{"compound": "F3LiTa", "space_group": "P63/mmc", "method": "LAK", "remark": "doubtful: it includes the strain energy of another functional's geometry", "formation enthalpy [eV atom⁻¹]": -2.19}
{"compound": "zinc-blende boron phosphide", "experimental value": "volume = 11.77 Å³/atom (diffraction)", "method": "WC", "average volume per atom [Å³/atom]": 11.7}
{"compound": "ordered Sn1.5Ge1.5N4", "space_group": "Pm", "system": "ε_biax = +2.25% in the (001) plane", "method": "PBEsol", "remark": "doubtful", "directionally averaged hole effective mass (harmonic mean) [m₀]": 5.872}
{"compound": "ordered Sn0.25Si0.75", "space_group": "R3m", "system": "ε_biax = +3% in the (0001) plane", "method": "GFN1-xTB (tight binding)", "E(ε) − E(0) [meV atom⁻¹]": 17.78, "mean in-plane stress σ_∥ (positive = tensile) [GPa]": 3.731}
{"compound": "ordered AlP0.75As0.25", "space_group": "I-42m", "system": "ε_biax = +0.5% in the (001) plane", "method": "PBEsol", "average volume per atom [Å³/atom]": 21.1}
{"compound": "WMo3O12", "space_group": "Pm", "system": "+5.4% shear strain between [100] and [001]", "method": "rev-vdW-DF2", "effective mass of electrons [m₀]": 0.89}
{"compound": "Hf2ZrTiO8", "space_group": "Cmm2", "system": "-3% uniaxial strain along [100], other dimensions held", "method": "MS2", "remark": "doubtful", "effective mass of electrons [m₀]": 1.49}
{"compound": "In5ScN6", "space_group": "R3", "method": "SevenNet-l3i5 (machine-learned potential)", "formation enthalpy [eV atom⁻¹]": -0.22}
{"compound": "N4O4Ta3V", "space_group": "Cm", "method": "PBEsol", "average volume per atom [Å³/atom]": 13.0}
{"compound": "ZrPtS2Se2", "system": "sheet", "method": "r2SCAN", "directionally averaged hole effective mass (harmonic mean) [m₀]": 0.723}
{"compound": "GeHfO8Si2", "space_group": "I-4m2", "method": "SevenNet-0+D3(BJ) (machine-learned potential)", "lowest optical phonon frequency at Γ (imaginary shown as negative) [cm-1]": -111.4}
{"compound": "Ag6Cl8Mg", "space_group": "Fm-3m", "method": "PET-OMAD-S (machine-learned potential)", "shear modulus (VRH average) [GPa]": 8.80, "Young's modulus E in the Hill approximation [GPa]": 24.81, "single-crystal elastic constant C11 [GPa]": 64.52, "single-crystal elastic constant C12 [GPa]": 36.22, "single-crystal elastic constant C44 [GPa]": 6.34}